DFT results

PBEsol gives In2GaAlSe4 (C2) (+3% biaxial strain in the (001) plane) a lowest zone-center optical phonon frequency (negative if imaginary) of 25.35 1/cm, a direction-averaged optical dielectric constant of 10.09 and an orientationally averaged refractive index in the long-wavelength limit of 3.177.
r2SCAN predicts that YAu4 (I4/mmm) has a calculated bandgap energy of 0.0 eV.
PET-OMat-S (machine-learned potential) gives tetragonal Mo$_{2}$Ni (I4/mcm) a formation energy from the elements of 0.1 eV atom⁻¹.
PBEsol predicts that cubic RbTcF$_{6}$ (Fm$\bar{3}$m) ((110) biaxial strain, ε = +1%) has a calculated bandgap energy of 0.0 eV.
LDA gives trigonal GaSiSb (P$\bar{3}$m1) (lattice parameters set to GaGeSb values) (remark: without LO-TO splitting) a highest-frequency Γ mode without LO–TO splitting of 393 1/cm.
MS2 gives trigonal KGeP (P3m1) a calculated bandgap energy of 1.2 eV.
SG4 gives tetragonal CsKS (P4$_{2}$/mmc) a cell volume per atom of 39 Å^3/atom.
PBEsol predicts that monoclinic LaCN$_{2}$Br (P2$_{1}$/m) has a direction-averaged optical dielectric constant of 5.286 and an orientationally averaged refractive index in the long-wavelength limit of 2.299.
r2SCAN gives orthorhombic Zr$_{2}$AuCu (Cmmm) a cell volume per atom of 18 Å^3/atom.
r2SCAN predicts that Sn3Si2Ge (Imm2) has a lowest zone-center optical phonon frequency (negative if imaginary) of 64.40 1/cm.
LDA gives HfTiRh2As2 (P-4m2) a maximum zone-centre phonon frequency ω$_{max}$ of the modelled cell of 278.8 1/cm.
LDA predicts that orthorhombic Sr$_{3}$GeO (Imma) has a cell volume per atom of 24 Å^3/atom. Experiment gives Sr3GeO (Pnma) a volume of 25.73 Å³/atom (diffraction).